{"formula": "Nb2PtNiCu2Al2", "sg": "P-4m2", "xc": "PBEsol", "bulk modulus B_0 [GPa]": 189}
{"formula": "Ba5As3", "sg": "P6_3/mcm", "case": "(0001) plane strained biaxially by +4.5%", "xc": "r2SCAN", "out-of-plane strain normal to (0001) [%]": -4.734}
{"formula": "In3Al2N2As3", "sg": "R3m", "case": "(0001) plane strained biaxially by +2.4%", "xc": "PBEsol", "average DOS within approximately ±0.2 eV of the Fermi level [states/eV per atom]": 0.078, "E_strain [meV atom⁻¹]": 10.46, "mean biaxial stress (tension positive) [GPa]": 3.348}
{"formula": "CaCr2In4", "sg": "I4/mmm", "xc": "PET-OMat-S (machine-learned potential)", "remark": "not the ground state; without LO-TO splitting", "highest Γ-point phonon frequency [cm⁻¹]": 218}
{"formula": "Zn2In3MnS8", "sg": "R-3m", "xc": "LDA", "average DOS within approximately ±0.4 eV of the Fermi level [states/eV per atom]": 0.294, "spin polarization near the Fermi level [%]": -63.91, "largest local spin magnetic moment μ_spin [μ_B]": 2.121}
{"formula": "TiAl2", "sg": "Cmmm", "case": "(100) plane strained biaxially by +2.25%", "xc": "N12", "average DOS within approximately ±0.2 eV of the Fermi level [states/eV per atom]": 0.440, "E_strain [meV atom⁻¹]": 9.384, "mean biaxial stress (tension positive) [GPa]": 4.563}
{"formula": "LiNbO3", "sg": "R3m", "xc": "MACE-MPA-0 (machine-learned potential)", "mean atomic volume [Å³ per atom]": 13, "experimental value": "LiNbO3 (R3c): volume 10.62 Å³/atom (293 K, diffraction)"}
{"formula": "Cs2TaCl4I2", "sg": "I4/mmm", "xc": "PBEsol", "heat of formation [eV/atom]": -1.5}
{"formula": "Zr2Ti2Si3", "sg": "C2/m", "xc": "r2SCAN", "heat of formation [eV/atom]": -0.6}
{"formula": "PtMoO4", "sg": "P-1", "xc": "PBEsol", "mean atomic volume [Å³ per atom]": 11}
{"formula": "SbSe2", "sg": "C2/m", "case": "starting from the C2 structure", "xc": "SCAN0", "calculated smallest direct gap [eV]": 2.031}
{"formula": "dipotassium hexafluorozirconate", "sg": "P-62m", "xc": "PBEsol", "remark": "doubtful", "electron band mass [m₀]": 2.63}
{"formula": "TaMnAl2", "sg": "P4/mmm", "xc": "LDA", "remark": "doubtful", "avg. Fermi velocity v_F [10⁵ m/s]": 3.209}
{"formula": "Y2ScInN4", "sg": "C2", "xc": "PET-OMat-S (machine-learned potential)", "heat of formation [eV/atom]": -1.3}
{"formula": "NbMnNi2", "sg": "I4/mmm", "case": "spins parallel", "xc": "r2SCAN", "average DOS within approximately ±0.4 eV of the Fermi level [states/eV per atom]": 0.661, "spin polarization near the Fermi level [%]": -48.24, "largest local spin magnetic moment μ_spin [μ_B]": 2.982}
{"formula": "RePd6Au2", "sg": "C2/m", "case": "+1% biaxial strain in the (010) plane", "xc": "AM05", "reflectance at 589 nm [%]": 68.67, "real refractive index (589 nm)": 2.824, "imaginary refractive index (589 nm)": 4.630, "real refractive index (193 nm)": 1.163, "imaginary refractive index (193 nm)": 1.579}
{"formula": "TaPt7", "sg": "Fm-3m", "xc": "MS2", "remark": "doubtful: it includes the strain energy of another functional's geometry", "heat of formation [eV/atom]": -0.3}
{"formula": "Ni6CuAgAl4", "sg": "I4/mmm", "xc": "BEEF-vdW", "average DOS within approximately ±0.4 eV of the Fermi level [states/eV per atom]": 0.491}
{"formula": "Sr2FeAsO6", "sg": "I4/m", "case": "collinear AFM, moments changing sign from one (101) plane to the next", "xc": "GW (G0W0 from r2SCAN)", "remark": "doubtful: differences from other cells or methods may come from unequal k-meshes, smearings or other settings", "calculated bandgap energy [eV]": 3.4}
{"formula": "Rb2MgMnF6", "sg": "P4/mmm", "case": "(001) plane strained biaxially by +1.5%", "xc": "LDA+U", "remark": "not the ground state", "net magnetization [μB/atom]": 0.5}
{"formula": "Mg2MoInO6", "sg": "R3", "case": "(0001) plane strained biaxially by +1%", "xc": "HSE06", "calculated bandgap energy [eV]": 0.0}
{"formula": "CuMnO2", "sg": "P-1", "case": "+2% uniaxial strain along [100]", "xc": "mBJ", "largest local spin magnetic moment μ_spin [μ_B]": 3.566, "experimental value": "unstrained CuMnO2 (triclinic, magnetically ordered, P-1): ordered moment 3.05 μB (powder, for Mn, earlier neutron diffraction)"}
{"formula": "CCl2F3I", "sg": "Cmce", "case": "under uniaxial strain of +2.4% in the [001] direction, other dimensions fixed", "xc": "r2SCAN+D3(BJ)-ATM", "hole conductivity effective mass (directional harmonic mean) [m₀]": 1.443, "E_strain [meV atom⁻¹]": 0.469, "σ (uniaxial, tension positive) [GPa]": 0.294}
{"formula": "MnFe3Ni8", "sg": "Fmmm", "case": "+1.5% shear strain between [001] and [010]", "xc": "EV93", "net magnetization [μB/atom]": 1.4}
{"formula": "Mn5Co", "sg": "P-62m", "xc": "r2SCAN", "reflectance at 589 nm [%]": 71.43, "real refractive index (589 nm)": 4.988}
{"formula": "Co5Cu4", "sg": "I4/mmm", "xc": "rSCAN", "net magnetization [μB/atom]": 1.0}
{"formula": "Ag2HgSnS4", "sg": "Ama2", "xc": "r2SCAN", "mean atomic volume [Å³ per atom]": 25}
{"formula": "Hf3Ga3Al2", "sg": "Pmmm", "xc": "r2SCAN", "ρ [g cm⁻³]": 9.402, "average nearest-neighbour interatomic distance [angstrom]": 2.814, "unit-cell edge length a [angstrom]": 3.986, "b [angstrom]": 4.177, "lattice constant c [angstrom]": 8.471, "average nearest-neighbor distance at the 12-coordinate Hf site [angstrom]": 2.938}
{"formula": "Hg2Zn3S5", "sg": "R3m", "case": "uniaxial strain ε = -1% along [1-100]", "xc": "r2SCAN", "mean atomic volume [Å³ per atom]": 22}
{"formula": "Y2MnNi4As3", "sg": "P-4m2", "xc": "MACE-MPA-0 (machine-learned potential)", "heat of formation [eV/atom]": -0.7}
{"formula": "Ta2Co2Al", "sg": "P4/mbm", "xc": "r2SCAN", "average DOS within approximately ±0.2 eV of the Fermi level [states/eV per atom]": 0.589}
{"formula": "BaTiS4", "sg": "C2/c", "case": "(100) biaxial strain, ε_∥ = +2%, ε_⊥ = 0", "xc": "r2SCAN", "E_strain [meV atom⁻¹]": 5.794, "mean biaxial stress (tension positive) [GPa]": 1.717}